Calculated properties

formula & space group & theory & result & measured \\
\hline
CoNi2Se4 & Imma & r²SCAN & mean Bader charge (Ni) 0.43 e; mean Bader charge (Co) 0.56 e; mean Bader charge (Se) -0.36 e & - \\
IrNbSi & P2_1/m & r²SCAN & plasma frequency 1.90 eV; rms Fermi velocity 2.22 ×10⁵ m/s; resistivity times mean free path 33.3 ×10⁻¹⁶ Ω m²; lowest plasma frequency 1.29 eV; highest plasma frequency 2.66 eV; resistivity times mean free path along best axis 18.5 ×10⁻¹⁶ Ω m² & - \\
Fe2MgO6Sb & P1 & r2SCAN+U & magnetic moment 0.10 μB per atom & - \\
MgNSc2Zr & P4/mmm & r²SCAN & colour CIELAB (L*) 74; colour CIELAB (a*) -5; colour CIELAB (b*) 0.00; colour CIELAB (C*) 5 & - \\
CeN6Pm2Pr3 & C2/m & r²SCAN & interband ε2 (0.5 eV) 4.1; interband ε2 (0.75 eV) 5.3; interband ε2 (1 eV) 11; interband ε2 (1.25 eV) 5.5; interband ε2 (1.5 eV) 1.8; interband ε2 (2 eV) 4.5 & - \\
Br5MnTl2 & Cm & r2SCAN+U+rVV10 shifted to the HSE06 gap & calculated onset above band gap 0.15 eV; onset of direct absorption at 10 per μm 1.37 eV; direct absorption at 589 nm 15 per μm; efficiency of an ideal solar cell 0.5 μm thick by direct absorption 28.2 % & - \\
Mn3S8Sc3 & C2/m & r²SCAN & electron mass (along b) 1.4 m_e; electron mass (at 2° from a) 1.5 m_e; electron mass (at 2° from the normal to the ab plane) 7.8 m_e & - \\
CmHAt2 & P6_3/mmc & r2SCAN+rVV10 & electron density of states mass 22 m_e; effective density of conduction states at 300 K 2.5e+21 per cm³; distance to the next conduction band of its spin 0.00 eV; hole mass 1.1 m_e; hole density of states mass 1.7 m_e; effective density of valence states at 300 K 5.4e+19 per cm³ & - \\
AlInMg3 & Pnma & r²SCAN & electrons per atom (filled shells, In 5s) 1.6; band centre from the Fermi level (filled shells, In 5s) -5.65 eV; electrons per atom (filled shells, In 5p) 3.2; band centre from the Fermi level (filled shells, In 5p) -2.78 eV; electrons per atom (filled shells, Al 3p) 2.8; band centre from the Fermi level (filled shells, Al 3p) -3.11 eV & - \\
C13H11ClN2O2 & P-1 & r2SCAN+rVV10 & mean Bader charge (C) 0.09 e; mean Bader charge (H) 0.15 e; mean Bader charge (O) -0.50 e; mean Bader charge (N) -0.51 e; mean Bader charge (Cl) -0.78 e & - \\
calcite-type BInO3 & - & r2SCAN shifted to the HSE06 gap & refractive index at 589 nm (across c) 1.84; refractive index at 589 nm (along c) 1.75 & refractive index 1.8488 (in the basal plane, minimum-deviation prism), refractive index 1.7717 (at 643.8 nm, along c, minimum-deviation prism) \\
Ba2F6Zn & P2_1/c & r²SCAN & shear modulus 17.4 GPa; Young's modulus 45.3 GPa; Poisson ratio 0.30; density 4.91 g/cm³; hydrostatic bulk modulus 34.7 GPa; universal anisotropy index 1.3 & - \\